Calculated properties

DFT-PBEsol gives NaMgSb (space group P4/nmm) (at the lattice parameters of NaMgBi) a C33 of 42.39 GPa, a C44 of 12.33 GPa, a Poisson's ratio νH in the Hill approximation of 0.240, a longitudinal wave velocity of the polycrystalline aggregate of 3.580 km/s, a shear sound speed (polycrystalline) of 2.094 km/s and a θD from elastic constants of 226.3 K. DFT (r2SCAN) predicts that BaLi2Se2 (space group I4/mmm) has a C33 of 71.68 GPa, a C44 of 19.30 GPa, a Poisson's ratio νH in the Hill approximation of 0.249, a longitudinal wave velocity of the polycrystalline aggregate of 4.034 km/s, a shear sound speed (polycrystalline) of 2.331 km/s and a θD from elastic constants of 269.5 K. In experiments on Se (P3121), the C33 is 83.6 GPa (at room temperature, on a single crystal) and the C44 is 14.9 GPa (hexagonal, single crystal, 300 K). PBE+D3(BJ) gives Se (elemental selenium) (space group P3_121) a C33 of 98.37 GPa and a C44 of 37.35 GPa. PBE+D3(BJ) predicts that HfSeS (space group P-3m1) has a C33 of 45.19 GPa, a C44 of 13.01 GPa and a Poisson's ratio νH in the Hill approximation of 0.209. DFT (r2SCAN) gives HfNbB4 (space group P6/mmm) a C33 of 466.7 GPa, a C44 of 255.2 GPa, a Poisson's ratio νH in the Hill approximation of 0.167, a longitudinal wave velocity of the polycrystalline aggregate of 8.041 km/s, a shear sound speed (polycrystalline) of 5.083 km/s and a θD from elastic constants of 785.1 K. DFT-PBEsol gives NaLaS2 (sodium lanthanum disulfide) (space group R-3m) (under 4.5 GPa pressure) a C33 of 64.39 GPa and a C44 of 35.75 GPa. DFT (LDA) predicts that ordered CdS0.6Se0.4 (space group I-4m2) has a C33 of 73.39 GPa, a C44 of 25.22 GPa, a Poisson's ratio νH in the Hill approximation of 0.369, a longitudinal wave velocity of the polycrystalline aggregate of 3.991 km/s, a shear sound speed (polycrystalline) of 1.818 km/s and a θD from elastic constants of 206.9 K. DFT (r2SCAN) predicts that BaAgAs (space group P6_3/mmc) has a C33 of 70.85 GPa, a C44 of 28.97 GPa, a Poisson's ratio νH in the Hill approximation of 0.234, a longitudinal wave velocity of the polycrystalline aggregate of 3.856 km/s, a shear sound speed (polycrystalline) of 2.273 km/s and a θD from elastic constants of 246.9 K. rVV10 gives ordered MoSe0.25Te1.75 (space group P3m1) a C33 of 50.79 GPa, a C44 of 15.77 GPa, a Poisson's ratio νH in the Hill approximation of 0.232 and a mh* (harmonic average over directions) of 1.394 m_e. rev-vdW-DF2 predicts that SiSSe (space group P3m1) has a C33 of 35.23 GPa and a C44 of 10.81 GPa. As measured, SiO2 (P3121) has a C33 of 105.75 GPa (α-quartz, single crystal, 293 K, ultrasonic), a C44 of 57.94 GPa (alpha quartz, single crystal), a Poisson's ratio of 0.084 (low quartz, 296 K), a longitudinal speed of sound of 5760 m/s, or 5.76 km/s (quartz), a transverse speed of sound of 3.94 km/s (α-quartz) and a Debye temperature of 563 K (from elastic constants, acoustic-resonance spectroscopy). rev-vdW-DF2 predicts that α-quartz SiO2 (space group P3121) has a C33 of 120.2 GPa, a C44 of 58.01 GPa, a Poisson's ratio νH in the Hill approximation of 0.150, a longitudinal wave velocity of the polycrystalline aggregate of 6.107 km/s, a shear sound speed (polycrystalline) of 3.920 km/s and a θD from elastic constants of 556.6 K. DFT-PBE gives beta-trimagnesium diarsenide (space group P-3m1) a C33 of 90.53 GPa, a C44 of 23.36 GPa, a Poisson's ratio νH in the Hill approximation of 0.313, a longitudinal wave velocity of the polycrystalline aggregate of 4.951 km/s, a shear sound speed (polycrystalline) of 2.583 km/s and a θD from elastic constants of 309.0 K. DFT-PBEsol gives MgCdHgSe3 (space group P3m1) a C33 of 75.94 GPa, a C44 of 12.58 GPa, a Poisson's ratio νH in the Hill approximation of 0.367, a longitudinal wave velocity of the polycrystalline aggregate of 3.483 km/s, a shear sound speed (polycrystalline) of 1.597 km/s and a θD from elastic constants of 177.0 K. PBE+D3 predicts that ordered AlSe0.5S0.5 (space group P-6m2) (at the lattice parameters of Ga2SeS) has a C33 of 47.34 GPa, a C44 of 11.01 GPa and a Poisson's ratio νH in the Hill approximation of 0.253. DFT (r2SCAN) gives ilmenite-type sodium niobium oxide (space group R-3) a C33 of 102.4 GPa, a C44 of 31.09 GPa, a Poisson's ratio νH in the Hill approximation of 0.286, a longitudinal wave velocity of the polycrystalline aggregate of 5.844 km/s, a shear sound speed (polycrystalline) of 3.199 km/s and a θD from elastic constants of 454.0 K. DFT (LDA) gives InAl2NP2 (space group I-4m2) a C33 of 115.8 GPa and a C44 of 54.40 GPa.